{"compound": "MnZnSnSe4", "space_group": "Imma", "method": "r2SCAN meta-GGA", "lattice constant a [Å]": 7.661, "lattice constant b [Å]": 7.824, "lattice constant c [Å]": 11.10}
{"compound": "ZrO₂", "space_group": "P4₂/nmc, tetragonal", "system": "W(Zr) center, substituted fraction x = 1/8", "method": "r2SCAN meta-GGA", "lattice constant a [Å]": 3.596, "lattice constant c [Å]": 5.162, "mean distance from the doped site to its 4 nearest neighbours [Å]": 2.008, "change in volume per atom [%]": -1.613}
{"compound": "Ti2PtPdGa2", "space_group": "P-6m2", "system": "Ge substituting for Ga (next to 3 Pd, 2 Pt and 6 Ti), 1 in 12", "method": "r2SCAN meta-GGA", "lattice constant a [Å]": 4.382, "lattice constant c [Å]": 5.476, "mean distance from the doped site to its 11 nearest neighbours [Å]": 2.756, "change in volume per atom [%]": 0.311}
{"compound": "AmOCl", "space_group": "P4/nmm", "method": "DFT (PBEsol)", "lattice constant a [Å]": 3.946, "lattice constant c [Å]": 6.682, "experimental value": "a = 4, c = 6.78 Å (tetragonal)"}
{"compound": "CdZn4Se2Te3", "space_group": "Cm", "system": "Sb substituting for Te (site 1 of 3), 8.33% Sb", "method": "r2SCAN meta-GGA", "lattice constant a [Å]": 22.12, "lattice constant b [Å]": 4.240, "lattice constant c [Å]": 6.052, "mean distance from the doped site to its 4 nearest neighbours [Å]": 2.578, "change in volume per atom [%]": -0.210}
{"compound": "ScHf2Al9", "space_group": "P4/mmm", "system": "Ga substituting for Al (site 4 of 4), 1 in 36", "method": "r2SCAN meta-GGA", "lattice constant a [Å]": 4.072, "lattice constant c [Å]": 12.17, "mean distance from the doped site to its 12 nearest neighbours [Å]": 2.881, "change in volume per atom [%]": -0.067}
{"compound": "MgZrAg", "system": "(110) film, around 12 Å in thickness, indices relative to the ordered structure's axes", "method": "DFT (PBEsol)", "lattice constant a [Å]": 4.660, "lattice constant b [Å]": 11.02, "mean distance to the nearest neighbour [Å]": 2.830, "height between the outermost atoms [Å]": 9.715}
{"compound": "stannite Cu₂CdGeTe₄", "system": "Pt(Cd) center, substituted fraction x = 1/4", "method": "r2SCAN meta-GGA", "lattice constant a [Å]": 6.124, "lattice constant c [Å]": 12.01, "mean distance from the doped site to its 4 nearest neighbours [Å]": 2.614, "change in volume per atom [%]": -1.801}
{"compound": "Pb₃Sn₃Se₂Te₄", "space_group": "C2/m, monoclinic", "system": "In(Sn) center (site 2 of 2), 11.1% In substitution", "method": "r2SCAN meta-GGA", "remark": "doubtful: the cells may differ in a second way, such as a distortion that only some of them made, so their differences needn't come from the stated change", "lattice constant a [Å]": 19.63, "lattice constant b [Å]": 4.532, "lattice constant c [Å]": 8.959, "mean distance from the doped site to its 6 nearest neighbours [Å]": 3.152, "change in volume per atom [%]": 1.150}
{"compound": "Ca2SnO4", "space_group": "Pbam", "system": "Bi substituting for Ca, 1 in 8", "method": "r2SCAN meta-GGA", "lattice constant a [Å]": 5.799, "lattice constant b [Å]": 9.764, "lattice constant c [Å]": 3.304, "mean distance from the doped site to its 7 nearest neighbours [Å]": 2.474, "change in volume per atom [%]": 2.649}
{"compound": "Au₅Sn", "space_group": "R32, rhombohedral", "system": "Ti(Au) center (next to 9 Au and 3 Sn), substituted fraction x = 1/20", "method": "DFT (PBEsol)", "lattice constant a [Å]": 5.086, "lattice constant c [Å]": 14.33, "mean distance from the doped site to its 12 nearest neighbours [Å]": 2.896, "change in volume per atom [%]": -0.213}
{"compound": "ScAg2Zn", "space_group": "Cmcm", "method": "r2SCAN meta-GGA", "lattice constant a [Å]": 5.887, "lattice constant b [Å]": 10.41, "lattice constant c [Å]": 4.632, "density [g/cm³]": 7.628, "mean distance to the nearest neighbour [Å]": 2.855, "shortest distance between two atoms [Å]": 2.833}
{"compound": "La₃Ir₇Pd₂", "space_group": "C2/m, monoclinic", "method": "r2SCAN meta-GGA", "lattice constant a [Å]": 9.284, "lattice constant b [Å]": 5.363, "lattice constant c [Å]": 9.448}
{"compound": "Nb₂Tl₅S₄Cl₉", "space_group": "Immm, orthorhombic", "system": "Pb(Tl) center (6-fold site), substituted fraction x = 1/10", "method": "r2SCAN meta-GGA", "lattice constant a [Å]": 7.105, "lattice constant b [Å]": 9.165, "lattice constant c [Å]": 16.11, "mean distance from the doped site to its 6 nearest neighbours [Å]": 2.931, "change in volume per atom [%]": -1.803}
{"compound": "Ag₂HPS₄", "space_group": "P1, triclinic", "method": "r2SCAN meta-GGA", "lattice constant a [Å]": 5.564, "lattice constant b [Å]": 5.621, "lattice constant c [Å]": 6.293}
{"compound": "AlB2-type MoB₂", "system": "Y(Mo) center, substituted fraction x = 1/8", "method": "r2SCAN meta-GGA", "lattice constant a [Å]": 3.045, "lattice constant c [Å]": 3.378, "mean distance from the doped site to its 12 nearest neighbours [Å]": 2.486, "change in volume per atom [%]": 3.523}
{"compound": "CoPtO2 delafossite", "system": "sodium-on-cobalt substitution, 1 out of 7", "method": "r2SCAN meta-GGA", "lattice constant a [Å]": 2.838, "lattice constant c [Å]": 17.94, "mean distance from the doped site to its 6 nearest neighbours [Å]": 2.086, "change in volume per atom [%]": 1.571}
{"compound": "Pt₂Pd₅", "space_group": "C2/m, monoclinic", "method": "r2SCAN meta-GGA", "lattice constant a [Å]": 8.753, "lattice constant b [Å]": 3.916, "lattice constant c [Å]": 6.180}
{"compound": "CuMo₁₅N₁₆", "space_group": "P3m1, trigonal", "method": "r2SCAN meta-GGA", "lattice constant a [Å]": 5.749, "lattice constant c [Å]": 11.21}
{"compound": "Ga₂Al₅N₇", "space_group": "Imm2, orthorhombic", "system": "O(N) center (site 2 of 4), 7.14% O substitution", "method": "r2SCAN meta-GGA", "lattice constant a [Å]": 3.127, "lattice constant b [Å]": 21.83, "lattice constant c [Å]": 4.399, "mean distance from the doped site to its 4 nearest neighbours [Å]": 1.992, "change in volume per atom [%]": 0.277}
{"compound": "ordered W₀.₇₅Mo₀.₂₅S₁.₂₅Te₀.₇₅", "space_group": "P3m1, trigonal", "system": "Sb(Te) center (site 1 of 3), substituted fraction x = 1/9", "method": "r2SCAN+rVV10", "lattice constant a [Å]": 3.279, "lattice constant c [Å]": 26.49, "mean distance from the doped site to its 3 nearest neighbours [Å]": 2.779, "change in volume per atom [%]": -0.329}
{"compound": "Mg₅Rh₄In", "space_group": "P4/mmm, tetragonal", "method": "r2SCAN meta-GGA", "lattice constant a [Å]": 3.140, "lattice constant c [Å]": 16.37, "density [g/cm³]": 6.666, "mean distance to the nearest neighbour [Å]": 2.709, "shortest distance between two atoms [Å]": 2.635}
{"compound": "Cu2CrGaO4", "space_group": "C2/m", "system": "Pb substituting for Cu, 1 in 8", "method": "r2SCAN meta-GGA", "lattice constant a [Å]": 5.112, "lattice constant b [Å]": 2.973, "lattice constant c [Å]": 11.75, "mean distance from the doped site to its 2 nearest neighbours [Å]": 2.227, "change in volume per atom [%]": 2.776}
{"compound": "Cu2Sb-type MnAlGe", "space_group": "P4/nmm, tetragonal", "system": "Ru(Mn) center, substituted fraction x = 1/8", "method": "r2SCAN meta-GGA", "lattice constant a [Å]": 3.902, "lattice constant c [Å]": 5.933, "mean distance from the doped site to its 12 nearest neighbours [Å]": 2.668, "change in volume per atom [%]": 1.404}
{"compound": "Ti₂Sn", "space_group": "P6₃/mmc, hexagonal", "system": "Co(Sn) center, substituted fraction x = 1/12", "method": "r2SCAN meta-GGA", "lattice constant a [Å]": 4.699, "lattice constant c [Å]": 5.630, "mean distance from the doped site to its 11 nearest neighbours [Å]": 2.768, "change in volume per atom [%]": -1.097}
{"compound": "TiAl3", "space_group": "I4/mmm", "method": "r2SCAN meta-GGA", "lattice constant a [Å]": 3.854, "lattice constant c [Å]": 33.59}
{"compound": "Pd₄AuCu", "system": "(110) film, with a thickness of about 12 Å", "method": "DFT (PBEsol)", "lattice constant a [Å]": 3.905, "lattice constant b [Å]": 11.35, "mean distance to the nearest neighbour [Å]": 2.654, "height between the outermost atoms [Å]": 9.951}
{"compound": "Ba2Pt3AuGa4", "space_group": "P-4m2", "system": "Al substituting for Pt (4-fold site), 1 in 12", "method": "r2SCAN meta-GGA", "lattice constant a [Å]": 4.530, "lattice constant c [Å]": 10.51, "mean distance from the doped site to its 4 nearest neighbours [Å]": 2.721, "change in volume per atom [%]": 0.538}
{"compound": "Hf2Ge", "space_group": "I4/mcm", "method": "DFT (PBEsol)", "lattice constant a [Å]": 6.554, "lattice constant c [Å]": 5.247, "experimental value": "a = 6.595 Å (polycrystal, powder X-ray diffraction)"}
{"compound": "ordered Mg₀.₄Cd₀.₆Te", "space_group": "I4̄m2, tetragonal", "method": "HSE06 hybrid DFT", "lattice constant a [Å]": 4.618, "lattice constant c [Å]": 32.53, "density [g/cm³]": 4.901, "mean distance to the nearest neighbour [Å]": 2.816, "mean distance from Cd to its 4 nearest neighbours [Å]": 2.841}
{"compound": "Ba₂Cu₂SSe₂", "space_group": "C2/m, monoclinic", "system": "Mg(Cu) center, substituted fraction x = 1/8", "method": "r2SCAN meta-GGA", "lattice constant a [Å]": 12.41, "lattice constant b [Å]": 4.180, "lattice constant c [Å]": 7.813, "mean distance from the doped site to its 6 nearest neighbours [Å]": 2.681, "change in volume per atom [%]": 1.428}
{"compound": "RhNiSi₂", "space_group": "P4mm, tetragonal", "system": "Cu(Ni) center, substituted fraction x = 1/8", "method": "r2SCAN meta-GGA", "lattice constant a [Å]": 3.189, "lattice constant c [Å]": 4.899, "mean distance from the doped site to its 10 nearest neighbours [Å]": 2.588, "change in volume per atom [%]": 0.513}